We ran rev-vdW-DF2 on Sn2Si3C4Ge [P3m1] (biaxial ε∥ = -0.75%, (0001) plane) and found that its density of states within about 0.2 eV of the Fermi level is 0.154 states/eV per atom, its energy relative to the unstrained cell is 1.907 meV/atom and its mean in-plane stress, positive in tension is -2.717 GPa. When tantalum nitride (Ta3N5) [Imm2] is calculated with r2SCAN meta-GGA, the lattice constant a is 3.429 Å, the lattice constant b is 10.63 Å, the lattice constant c is 5.061 Å, the density is 11.03 g/cm³, the mean distance to the nearest neighbour is 2.018 Å and the shortest distance from N to its first shell of neighbours is 1.987 Å. As measured, Ta3N5 (Ti3O5 type, C2/m) has a density of 10.04 g/cm³ (calculated from lattice constants, electron diffraction). When Cd4STe3 [Pm] is calculated with DFT (PBEsol) (remark: doubtful), the density of states within about 0.2 eV of the Fermi level is 0.024 states/eV per atom. When Fe2Co3Ni3 intermetallic [Pmmm] (uniaxial [100] strain of -1.2%) is calculated with DFT (PBE), the lattice constant a is 3.485 Å, the lattice constant b is 3.579 Å, the lattice constant c is 7.081 Å, the density is 8.736 g/cm³, the mean distance to the nearest neighbour is 2.480 Å and the shortest distance from Fe to its first shell of neighbours is 2.478 Å. When scandium indium nitride (ScInN2) [P-3m1] is calculated with DFT-LDA, the calculated band gap is 0.6 eV. We ran DFT (PBE) on face-centered tetragonal In (biaxial ε∥ = +3%, (001) plane) and found that its density is 6.767 g/cm³ and its mean distance to the nearest neighbour is 3.362 Å. Experiment gives unstrained In (face-centred tetragonal, I4/mmm) a density of 7.31 g/cm³ (293 K). When HfSiO4 [P2] is calculated with DFT (PBEsol), the volume is 16 Å³/atom. Experiment gives HfSiO4 (I41/amd) a volume of 10.73 Å³/atom (diffraction). When a two-dimensional crystal of zirconium platinum sulfide (ZrPtS4) (+2% in-plane uniaxial strain perpendicular to the shortest lattice vector, other dimensions fixed) is calculated with SevenNet-0 (machine-learned potential), the lowest optical phonon at the zone centre (negative if imaginary) is 35.28 cm⁻¹. We ran rev-vdW-DF2 on platinum telluride (PtTe2) [P-3m1] (biaxial ε∥ = +2%, (10-10) plane) and found that its density of states within about 0.2 eV of the Fermi level is 0.419 states/eV per atom, its energy relative to the unstrained cell is 5.938 meV/atom and its mean in-plane stress, positive in tension is 1.733 GPa. When indium gallium aluminum nitride (InGaAl2N4) [P3m1] is calculated with GLLB-SC, the calculated smallest direct gap is 2.405 eV. When lead strontium tin oxide (PbSrSn2O6) [Pmm2] is calculated with MACE-MPA-0+D3(BJ) (machine-learned potential), the volume is 14 Å³/atom. When yttrium scandium nitride (YSc2N3) [C2/m] (biaxially strained by +1.5% in the (001) plane, cell otherwise fixed) is calculated with PBE0, the calculated band gap is 1.6 eV. We ran DFT (PBE) on MgSiO3 [C2/m] (remark: without LO-TO splitting) and found that its top optical phonon is 1006 cm-1. Experiment gives MgSiO3 (R-3) a highest zone-centre phonon of 802 cm⁻¹ (powder, 293 K, Raman spectroscopy). We ran DFT (PBEsol) on zirconium hafnium oxide (ZrHfO4) [P21/m] and found that its density is 8.023 g/cm³, its mean distance to the nearest neighbour is 2.063 Å, its lattice constant a is 5.786 Å, its lattice constant b is 3.446 Å, its lattice constant c is 7.360 Å and its β of the conventional cell is 109.7 °. We ran PBE+D3(BJ) on indium gallium sulfide (InGaS2) [P3m1] (remark: without LO-TO splitting) and found that its top optical phonon is 323 cm-1. We ran DFT (PBE) on SrCr2Sn3 [P21212] and found that its volume is 25 Å³/atom. When Sn4S7Se [Cm] (uniaxial [001] strain of +2%) is calculated with PBE+D3(BJ), the mean electron mass is 0.39 m_e. When HfTa3Si3Ge [Pm] is calculated with MACE-MPA-0 (machine-learned potential), the volume is 16 Å³/atom. We ran PET-OMat-S (machine-learned potential) on lithium germanide (Li3Ge2) [P4/mbm] and found that its shear modulus (Hill average) is 18.44 GPa, its Young's modulus (Hill average) is 46.88 GPa, its elastic constant C11 is 48.35 GPa, its elastic constant C12 is 39.32 GPa, its elastic constant C13 is 14.74 GPa and its elastic constant C33 is 72.90 GPa. We ran PBE0@PBE on niobium oxide (Nb2O5) [I4/mmm] and found that its calculated band gap is 3.6 eV. In the lab, Nb2O5 (Pbam) shows a band gap of 3.35 eV (powder, diffuse reflectance). When Sr3Hf2NbO9 [P4/mmm] is calculated with DFT (PBE), the volume is 14 Å³/atom. When zirconium molybdenum sulfide (ZrMoS4) [P-6m2] is calculated with GFN1-xTB (tight binding) (remark: doubtful: it relaxed to a cell whose proportions differ from the given one's by over 8%), the shear modulus (Hill average) is 20.36 GPa, the Young's modulus (Hill average) is 54.16 GPa, the elastic constant C11 is 128.3 GPa, the elastic constant C12 is 54.98 GPa and the elastic constant C13 is 16.87 GPa. When strontium lead neodymium oxide (SrPbNd4O8) [Amm2] (biaxial ε∥ = +3%, (010) plane) is calculated with PET-OMat-S (machine-learned potential), the volume is 18 Å³/atom. We ran DFT (PBEsol) on InAl2Bi3 intermetallic [I-4m2] and found that its density is 6.498 g/cm³, its mean distance to the nearest neighbour is 2.781 Å, its lattice constant a is 4.586 Å, its lattice constant c is 19.33 Å and its mean distance from the Bi site to its 4 nearest neighbours is 2.804 Å. When a two-dimensional crystal of thallium phosphide (TlP) is calculated with r2SCAN meta-GGA, the work function is 5.5 eV. We ran rev-vdW-DF2 on CuSn3O4 [P4mm] (+1.5% biaxial strain in the (100) plane) (remark: doubtful) and found that its energy relative to the unstrained cell is 0.969 meV/atom. We ran PET-OMat-S (machine-learned potential) on Co2PtNiAs2 [P-62m] and found that its energy of formation is -0.1 eV/atom. When tungsten molybdenum silicide (WMoSi4) [C2/m] (uniaxial [001] strain of +3%) is calculated with DFT (PBEsol), the lattice constant a is 8.459 Å, the lattice constant b is 3.174 Å, the lattice constant c is 6.588 Å, the density is 7.993 g/cm³, the mean distance to the nearest neighbour is 2.584 Å and the shortest distance from Mo to its first shell of neighbours is 2.610 Å. When InAlO3 [R3c] (-1% uniaxial strain along [1-100]) is calculated with SevenNet-0 (machine-learned potential), the volume is 11 Å³/atom. We ran rev-vdW-DF2 on Ga2AlB3N6 [R3] (3 GPa) and found that its hole mass (harmonic mean over directions) is 1.123 m_e. When NbCoNi2Al2 [Amm2] is calculated with MACE-MPA-0 (machine-learned potential) (remark: doubtful: it relaxed to a cell whose proportions differ from the given one's by over 8%; without LO-TO splitting), the top optical phonon is 323 cm-1. We ran r²SCANh on indium gallium nitride (InGaN2) [P-4m2] and found that its calculated band gap is 1.3 eV. In experiments on In0.5Ga0.5N (alloy, wurtzite, P63mc), the band gap is 1.75 eV (film, 295 K, optical absorption).